r2SCAN+rVV10 predicts that Pb2TlTe4 (P-3m1) (NM calculation) has a cell volume per atom of 34.0 Å3/atom.
In the lab, Li2PS3 (P321) shows a volume of 17.53 Å³/atom (298 K, diffraction). r²SCAN gives Li2PS3 (P-31m) a cell volume per atom of 17.6 Å3/atom.
r²SCAN gives HfLu2CaO6 (R3) a cell volume per atom of 13.4 Å3/atom.
r²SCAN gives Cs2NiSbAs (P21/m) a cell volume per atom of 35.2 Å3/atom.
HSE06 gives NaCsO (P4/nmm) a cell volume per atom of 22.4 Å3/atom.
r2SCAN+U predicts that rubidium hexafluorocobaltate(III) (Immm) has a cell volume per atom of 18.5 Å3/atom.
r²SCAN predicts that KNaCdTe2 (Cccm) has a cell volume per atom of 35.1 Å3/atom.
r²SCAN gives Sn2Ti5S12 (C2/m) a cell volume per atom of 23.1 Å3/atom.
r²SCAN gives Be2ScC2 (P-3m1) a cell volume per atom of 9.1 Å3/atom.
r2SCAN+rVV10 gives PbGeTe3 (P2_1/c) a cell volume per atom of 33.0 Å3/atom.
r²SCAN gives FeNiLi2O4 (I-4m2) a cell volume per atom of 8.4 Å3/atom.
r²SCAN gives Mg2Cu4ZnPb (P63/mmc) a cell volume per atom of 15.4 Å3/atom.
As measured, Co3V2O8 (Cmce) has a volume of 11.07 Å³/atom (diffraction). r2SCAN+rVV10 gives cobalt orthovanadate (R-3m) a cell volume per atom of 10.7 Å3/atom.
r2SCAN+U+rVV10 predicts that CrCaCl4 (I4/mcm) has a cell volume per atom of 23.4 Å3/atom.
r2SCAN+U gives W2NaO6 (I4mm) a cell volume per atom of 13.4 Å3/atom.
r2SCAN+U gives AgCr2OF5 (P4/mbm) a cell volume per atom of 12.4 Å3/atom.
r2SCAN+rVV10 predicts that SnInGeTe (P-3m1) has a cell volume per atom of 32.1 Å3/atom.
r²SCAN gives Ta4Co3Sn4 (P-43m) a cell volume per atom of 18.4 Å3/atom.
In the lab, Sr2NCl (R-3m) shows a volume of 22.81 Å³/atom (diffraction). PBE gives Sr2NCl (R-3m) a cell volume per atom of 23.5 Å3/atom.
r2SCAN+rVV10 predicts that Zn3LuCsSe5 (R3m) has a cell volume per atom of 25.6 Å3/atom.
As measured, GeO2 (P42/mnm) has a volume of 9.22 Å³/atom (diffraction). r2SCAN+rVV10 predicts that germanium dioxide (Pnnm) has a cell volume per atom of 10.2 Å3/atom.
r²SCAN gives Fe2Mn4Si2B (Amm2) a cell volume per atom of 11.6 Å3/atom.
r2SCAN+rVV10 gives Bi2LaK3 (P2_1/m) a cell volume per atom of 39.2 Å3/atom.
PBE predicts that Au3W15Sc2 (P4/mmm) has a cell volume per atom of 16.9 Å3/atom.
r2SCAN+rVV10 predicts that Rb3Sb7 (R3c) has a cell volume per atom of 42.1 Å3/atom.
PBE predicts that RbTaN2 (R-3m) has a cell volume per atom of 14.8 Å3/atom.
When Ti2LiO4 (Fd-3m) is measured, the volume is 10.55 Å³/atom (diffraction). r²SCAN gives Ti2LiO4 spinel a cell volume per atom of 10.5 Å3/atom.
In experiments on HgNO3 (P21), the volume is 15.12 Å³/atom (diffraction). r2SCAN+rVV10 predicts that mercurous nitrate (P-1) has a cell volume per atom of 15.3 Å3/atom.
r2SCAN+D4 predicts that AgLuSe2 (P-42_1m) has a cell volume per atom of 23.2 Å3/atom.
r2SCAN+U predicts that SrMnCrThO6 (P-1) has a cell volume per atom of 12.0 Å3/atom.
r2SCAN+U predicts that TlCrCl3 (Cc) has a cell volume per atom of 25.7 Å3/atom.
HSE06 gives Li7N2Cl (P-3m1) a cell volume per atom of 10.7 Å3/atom.